Computed values

Q: What does HSE06 hybrid DFT give for rhombohedral CrBr3?
A: The calculated E_gap is 2.9 eV.
When it is measured, the optical gap is 1.48 eV (1.6 K, photoluminescence).

Q: What does r2SCAN meta-GGA give for Cl-site S in AgCs2SbCl6 (space group No. 139) (site fraction 1/18) (remark: doubtful: it includes the strain energy of another functional's geometry)?
A: The ΔE_sub is 2.0 eV.

Q: What does MACE-MPA-0 (machine-learned potential) give for ZrHfGeSiO8 (space group No. 82)?
A: The ΔEf is -3.0 eV atom⁻¹.

Task: estimate the rev-vdW-DF2 result for a 2D sheet of BiSnSbTe4 (space group No. 160) (2-layer stack) (remark: doubtful).
Answer: electron affinity χ 4.5 eV

Task: estimate the PBE+D3(BJ) result for a sheet of BiSbS3 (space group C2/m) (2 layers).
Answer: electron affinity χ 5.2 eV

Q: What does DFT (PBE) give for Hf-site Cu in monoclinic HfO2 (space group No. 14) (site fraction 1/8)?
A: The total spin moment ms of the cell is 1 Bohr magnetons and the largest on-site spin moment is 0.370 Bohr magnetons.

Q: What does PET-OMat-S (machine-learned potential) give for AlAuLaMg (space group No. 216) (remark: without LO-TO splitting)?
A: The highest Γ-point phonon frequency is 212 cm⁻¹.

Q: What does DFT (PBEsol) give for the (001) ZnSiO3 surface (space group No. 12) (22.1-Å-thick slab)?
A: The E_surf is 0.8 J m-2.

Task: estimate the HSE06@PBE result for a slab cut parallel to the (001) plane of LiF (with a thickness of about 10 Å).
Answer: ionization potential (IP) 9.4 eV

Q: What does DFT (PBE) give for the (11-20) HgCdTe2 surface (space group No. 160) (4.7-Å-thick slab)?
A: The mean nearest-neighbor separation is 2.788 Å, the slab thickness between the outermost nuclei is 2.864 Å and the separation of the closest pair of atoms is 2.788 Å.

Task: estimate the DFT (PBEsol) result for the (100) FeCo surface (space group No. 65) (5.6-Å-thick slab).
Answer: magnetization M 2.3 μB/atom

Task: estimate the r²SCAN+D3(BJ) result for the (010) Ti2LiO4 surface (space group No. 44) (10.0-Å-thick slab).
Answer: workfunction 2.9 eV

Q: What does DFT (PBE) give for a neutral Hf vacancy in HfMoC (space group Pnma) (24-atom cell)?
A: The electronic DOS in a window of about ±0.4 eV centered on the Fermi energy is 0.590 states/eV per atom.

Task: estimate the MACE-MPA-0 (machine-learned potential) result for Na6SbBi (space group No. 187).
Answer: cell volume per atom 30 A^3/atom

Q: What does DFT (PBEsol) give for the (11-20) WC-type VN surface (8.2-Å-thick slab)?
A: The electronic DOS in a window of about ±0.2 eV centered on the Fermi energy is 0.646 states/eV per atom.

Q: What does DFT (PBEsol) give for TiW2 (space group Fmmm)?
A: The ΔEf is 0.0 eV atom⁻¹.

Task: estimate the DFT (PBE) result for PbSbAsO6 (space group No. 149).
Answer: average electron effective mass 0.36 mₑ

Q: What does DFT (PBE) give for the (11-20) 2H-SiC surface (space group No. 186) (H-terminated 7.7 Å slab)?
A: The calculated smallest direct gap is 3.061 eV.
In experiments on bulk SiC (3C, F-43m), the smallest direct gap is 6.0 eV (298 K).

Q: What does DFT (PBE) give for the (010) surface of W2SiGe3 (space group Amm2) (7.0 Å film)?
A: The mean nearest-neighbor separation is 2.570 Å, the slab thickness between the outermost nuclei is 5.095 Å and the separation of the closest pair of atoms is 2.527 Å.

Task: estimate the DFT (PBEsol) result for the (11-20) Al2ScYN4 surface (space group No. 166) (6.2-Å-thick slab).
Answer: E_surf 2.1 J m-2

Task: estimate the DFT-LDA result for the (110) CsCl-type AlRu surface (10.5-Å-thick slab).
Answer: electronic DOS in a window of about ±0.2 eV centered on the Fermi energy 0.906 states/eV per atom

Q: What does DFT-LDA give for the (11-20) surface of TiS (space group P-6m2) (6.4 Å film)?
A: The workfunction is 4.0 eV.

Task: estimate the DFT (PBEsol) result for a neutral Al vacancy (4-fold site) in theta-Al2O3 (space group No. 12) (periodic cell with 30 atoms).
Answer: average displacement of first-nearest-neighbor atoms away from the defect site 0.099 Å and largest displacement magnitude among host-lattice atoms 0.138 Å

Task: estimate the WC result for the (110) ScYN2 surface (space group No. 123) (7.1-Å-thick slab) (remark: doubtful: it includes the strain energy of another functional's geometry).
Answer: E_surf 1.2 J m-2

Q: What does DFT (PBE) give for antifluorite Rh2P?
A: The electronic DOS in a window of about ±0.2 eV centered on the Fermi energy is 0.308 states/eV per atom and the average electron speed at the Fermi level is 8.781 10⁵ m/s.

Task: estimate the DFT-LDA result for Zr-site Sc in ZrGeO4 (space group No. 119) (site fraction 1/5).
Answer: total spin moment ms of the cell 0.999 Bohr magnetons and largest on-site spin moment 0.117 Bohr magnetons

Q: What does HSE06 hybrid DFT give for a neutral O vacancy (3-fold site) in BiSbO4 (space group Cmmm) (24-atom cell)?
A: The calculated max. energy gap near EF is 2.158 eV and the calculated E_LUMO − E_HOMO is 2.158 eV.

Task: estimate the DFT (PBE) result for a neutral Ag self-interstitial in AlAg (space group No. 166) (periodic cell with 32 atoms).
Answer: electronic DOS in a window of about ±0.4 eV centered on the Fermi energy 0.318 states/eV per atom

Q: What does PW91 give for the (111) NiAs2 surface (space group No. 225) (13.4-Å-thick slab)?
A: The electronic DOS in a window of about ±0.2 eV centered on the Fermi energy is 0.459 states/eV per atom.

Task: estimate the r2SCAN meta-GGA result for Te substituting for S (site 1 of 5) in Cd4Hg2S5Se (space group Cm) (1 in 15) (remark: doubtful: it includes the strain energy of another functional's geometry).
Answer: ΔE_sub 0.6 eV

Task: estimate the B3LYP result for N substituting for S (site 3 of 3) in ZrS3 (space group P21/m) (under +2% of biaxial strain in the (001) plane, 1 in 24) (remark: doubtful).
Answer: calculated max. energy gap near EF 1.987 eV
In experiments on undoped ZrS3 (monoclinic, P21/m), the optical gap is 2.17 eV (single crystal, optical transmission).

Q: What does DFT (PBE) give for N-site C (next to 4 In and 2 Sc) in In3ScN4 (space group No. 221) (x_C = 6.25%)?
A: The calculated E_LUMO − E_HOMO is 0.000 eV.